TaNb (space group #123)
functional: MS1
electronic DOS in a window of about ±0.4 eV centered on the Fermi energy: 1.367 states/eV per atom
configurational energy (Fd-3m ordering taken as zero): 0.556 meV/atom

PtSn4-type IrSn$_{4}$, -1.2% biaxial strain in the (010) plane
functional: CHGNet 0.3.0 (machine-learned potential)
volume: 24.0 Å³/atom
measured: unstrained IrSn4 (I41/acd): volume = 22.66 Å³/atom (diffraction)

Ca$_{4}$Bi$_{4}$O$_{8}$IBr$_{3}$ (space group #8)
functional: DFT-HSE06
calculated lowest direct band-gap energy E$_{dir}$: 4.426 eV

carbon dioxide (space group #180)
functional: DFT-PBEsol
volume: 8.1 Å³/atom
measured: CO2 (Pa-3): volume = 14.82 Å³/atom (150 K, diffraction)

PtIr$_{5}$Al$_{6}$ (space group #65)
functional: DFT-r2SCAN
formation energy: -1.04 eV per atom

UAsSe (space group P4/nmm)
functional: PET-OMat-S (machine-learned potential)
formation energy: -0.96 eV per atom

Sn$_{5}$SSe$_{3}$Te (space group #160)
functional: mTASK
calculated lowest direct band-gap energy E$_{dir}$: 0.512 eV

MnP-type zirconium monotelluride, at 1 GPa
functional: DFT-r2SCAN
electronic DOS in a window of about ±0.2 eV centered on the Fermi energy: 0.385 states/eV per atom

CsVAs$_{2}$O$_{7}$ (space group #5), +4.5% biaxial strain in the (010) plane
functional: DFT-PBEsol
net magnetization: 0.18 μB per atom

Co$_{2}$Cu$_{3}$Al$_{3}$ (space group #47)
functional: DFT-PBEsol
cell parameter a: 2.910 Å
lattice constant b: 2.945 Å
lattice parameter c: 11.08 Å
volumetric mass density: 6.810 g cm⁻³
average nearest-neighbor distance: 2.456 Å

PuGa$_{3}$ (space group #221)
functional: PBEsol+SOC
electronic DOS in a window of about ±0.4 eV centered on the Fermi energy: 1.082 states/eV per atom
highest spin moment of any atom: 4.693 Bohr magnetons
highest atom-resolved orbital moment m$_{L}$ in absolute value: 1.931 Bohr magnetons

B$_{2}$PAs (space group #160)
functional: DFT-PBEsol
cell parameter a: 3.288 Å
lattice parameter c: 16.11 Å
volumetric mass density: 4.210 g cm⁻³
average nearest-neighbor distance: 1.981 Å
minimum first-shell coordination distance d$_{min}$ of As: 2.031 Å
longest As–X distance (X = first-shell neighbor): 2.078 Å

MnCo5Al4 (space group P4/mmm), at 5 GPa
functional: DFT-r2SCAN
electronic DOS in a window of about ±0.2 eV centered on the Fermi energy: 0.328 states/eV per atom
spin polarization ratio near the Fermi energy: 50.37 %
highest spin moment of any atom: 3.035 Bohr magnetons

Ti3Co7 (space group C2/m)
functional: SevenNet-0 (machine-learned potential)
volume: 11.9 Å³/atom

Sr4Ga2Ge2BiAs (space group Pm)
functional: WC
electronic DOS in a window of about ±0.2 eV centered on the Fermi energy: 0.266 states/eV per atom

In$_{2}$Sn$_{3}$S$_{3}$Te$_{3}$ (space group #160)
functional: MS1
electronic DOS in a window of about ±0.4 eV centered on the Fermi energy: 0.258 states/eV per atom

C$_{3}$H$_{5}$N$_{9}$ (space group #2), +1% biaxial strain in the (001) plane
functional: rVV10
E(ε) − E(0): 0.291 meV/atom
mean in-plane stress σ$_{∥}$ (positive = tensile): 0.432 GPa

SiCl$_{3}$ (space group #148), -2.4% biaxial strain in the (0001) plane
functional: HLE17
remark: doubtful
hole conductivity effective mass (directional harmonic mean): 3.561 m_e

K$_{2}$Ga$_{2}$As$_{3}$ (space group #14), +0.75% uniaxial strain along [100]
functional: DFT (LDA)
hole conductivity effective mass (directional harmonic mean): 0.340 m_e

InBi2Te4 (space group R3m), R3m order with 10% unlike pairs
functional: rev-vdW-DF2
energy relative to the R-3m ordering with 40% unlike pairs: 15.76 meV/atom

MoCrW (space group #115)
functional: rMGGAC
electronic DOS in a window of about ±0.4 eV centered on the Fermi energy: 1.126 states/eV per atom

Pt$_{3}$Se$_{4}$Te$_{2}$ (space group #8), at 1.5 GPa
functional: r²SCAN+D3(BJ)
cell parameter a: 12.01 Å
lattice constant b: 3.845 Å
lattice parameter c: 8.304 Å
volumetric mass density: 10.03 g cm⁻³
average nearest-neighbor distance: 2.556 Å
minimum first-shell coordination distance d$_{min}$ of Pt: 2.505 Å

NiAg$_{2}$Cu$_{4}$ (space group #160), at 15 GPa
functional: DFT-r2SCAN
net magnetization: 0.06 μB per atom

CuNiO2 (space group Pmmm), +1% uniaxial strain along [010], other dimensions held
functional: DFT-r2SCAN
electronic DOS in a window of about ±0.4 eV centered on the Fermi energy: 0.499 states/eV per atom
E(ε) − E(0): 0.808 meV/atom
uniaxial normal stress (compression negative): 2.553 GPa